Simulation summary

* Co4PtNi [P-6m2, hexagonal]: MACE-MPA-0 (machine-learned potential) G_Hill 93.83 GPa, VRH-averaged elastic modulus E 243.9 GPa, C11 356.5 GPa, C12 152.0 GPa, C13 113.3 GPa, C33 356.8 GPa
* calcium sulphide (CaS) [P63/mmc, hexagonal]: GGA-PBEsol cell volume per atom 27.4 Å^3/atom [expt.: CaS (Fm-3m): volume = 23.03 Å³/atom (diffraction)]
* K2CuCoH6 [P-3m1, trigonal]: LDA (remark: doubtful) directionally averaged hole effective mass (harmonic mean) 2.050 m0
* Y4Cu4Se3STe4 [Pm, monoclinic]: GGA-PBEsol directionally averaged hole effective mass (harmonic mean) 0.322 m0
* CoNi4Al5 [P3m1, trigonal], -1.2% biaxial strain parallel to (0001): GGA-PBEsol calculated band-gap energy 0.00 eV
* ZrNbAl6 [Amm2, orthorhombic]: PET-MAD-S 1.6 (machine-learned potential) cell volume per atom 16.4 Å^3/atom
* Ag3LaAs2 [P-3m1, trigonal]: r²SCAN crystal density 8.065 g/cm^3, average distance from each atom to its closest neighbor 2.785 Å, cell parameter a 4.477 Å, lattice parameter c 7.263 Å, average distance from the Ag site to its first coordination shell 2.915 Å
* InGaAlAs3 [I4mm, tetragonal]: PET-MAD-S 1.6 (machine-learned potential) (remark: without LO-TO splitting) highest-frequency Γ mode without LO–TO splitting 304 cm^-1
* Ti2ZrSeTe5 [P3m1], on the lattice of Hf2ZrSeTe5: LDA DOS near EF (about ±0.2 eV) 0.531 states/eV per atom
* GaVSe4 [P21212, orthorhombic]: r²SCAN DOS near EF (about ±0.4 eV) 0.540 states/eV per atom, spin polarization ratio near the Fermi energy 3.98 %, maximum spin magnetic moment on a single atom 1.865 Bohr magnetons
* COTe [R3m, rhombohedral], uniaxially strained by +2% along [11-20], zero transverse strain: r²SCAN+D3(BJ) (remark: doubtful: the differences between the cells may be largely numerical noise or rounding) minimum optical phonon frequency ω_min at the Γ point (imaginary modes negative) 73.46 cm^-1
* LuNi3Si2 [P6/mmm, hexagonal], +1.5% biaxial strain parallel to (0001): r²SCAN+rVV10 DOS near EF (about ±0.2 eV) 0.576 states/eV per atom